Task: estimate the LDA result for GaIn<sub>3</sub>As<sub>2</sub>Sb<sub>2</sub> (Cm, monoclinic) ((010) in-plane biaxial strain of -1.2%).
Answer: energy relative to the unstrained cell 2.700 meV/atom and mean in-plane stress, positive in tension -1.250 GPa

Q: What does PBEsol give for ThGa (Cmcm) (on the lattice of ThAl)?
A: The transverse speed of sound in a polycrystal is 2.084 km/s and the elastic Debye temperature is 233.0 K.

In the lab, NaF (Fm-3m) shows a volume of 12.44 Å³/atom (303 K, diffraction).
Task: estimate the r2SCAN result for rock-salt sodium fluoride.
Answer: volume 12.2 Å³/atom

Task: estimate the PET-OMat-S (machine-learned potential) result for Hf2Ag (Cmmm).
Answer: shear modulus (Hill average) 28.37 GPa, Young's modulus (Hill average) 77.66 GPa, highest zone-centre vibration of the computed cell 132.5 cm⁻¹ and energy relative to the I4/mmm order 231.1 meV/atom